{"compound": "CrMo3O12", "space_group": "Pm", "method": "GGA-PBE", "remark": "doubtful: it includes the strain energy of another functional's geometry", "formation energy [eV per atom]": -1.76}
{"compound": "Ta7W", "space_group": "Im-3m", "method": "MACE-MPA-0 (machine-learned potential)", "formation energy [eV per atom]": -0.02}
{"compound": "AgBaF3", "space_group": "Pm-3m", "method": "r²SCAN", "formation energy [eV per atom]": -2.59}
{"compound": "GaIn2N3", "space_group": "P3m1", "method": "GGA-PBE", "formation energy [eV per atom]": 0.00}
{"compound": "Ir2PdNiSi4", "space_group": "Pm", "method": "GGA-PBEsol", "remark": "doubtful: it includes the strain energy of another functional's geometry", "formation energy [eV per atom]": -0.67}
{"compound": "Ca2BiTaO6", "space_group": "P4/mmm", "method": "r²SCAN", "formation energy [eV per atom]": -2.36}
{"compound": "GaSbSeTe2", "space_group": "C2/m", "method": "PBE+D3(BJ)", "formation energy [eV per atom]": -0.19}
{"compound": "M-yttrium tantalate", "lab value": "formation enthalpy -2067 kJ/mol (powder, 298 K, oxide melt solution calorimetry)", "method": "GGA-PBEsol", "formation energy [eV per atom]": -3.35}
{"compound": "La3TiAl2O9", "space_group": "Cmmm", "method": "WC", "remark": "doubtful: it includes the strain energy of another functional's geometry", "formation energy [eV per atom]": -3.45}
{"compound": "Ag2In", "space_group": "P63/mmc", "method": "GGA-PBE", "remark": "doubtful: it includes the strain energy of another functional's geometry", "formation energy [eV per atom]": 0.02}
{"compound": "ZnSnN2", "space_group": "R-3m", "method": "r²SCAN", "remark": "doubtful: it includes the strain energy of another functional's geometry", "formation energy [eV per atom]": 0.16}
{"compound": "SnGeSe2", "space_group": "Pmc21", "method": "LDA", "remark": "doubtful: it includes the strain energy of another functional's geometry", "formation energy [eV per atom]": -0.30}
{"compound": "In4Te2SeS", "space_group": "P3m1", "method": "PBE+rVV10L", "remark": "doubtful: it includes the strain energy of another functional's geometry", "formation energy [eV per atom]": -0.37}
{"compound": "SnMoSe4", "space_group": "P-6m2", "method": "RPBE", "remark": "doubtful: it includes the strain energy of another functional's geometry", "formation energy [eV per atom]": -0.17}
{"compound": "HfGeSi2O8", "space_group": "C2", "method": "r²SCAN", "formation energy [eV per atom]": -2.83}
{"compound": "SrSc2TiO6", "space_group": "R32", "method": "GGA-PBEsol", "formation energy [eV per atom]": -3.18}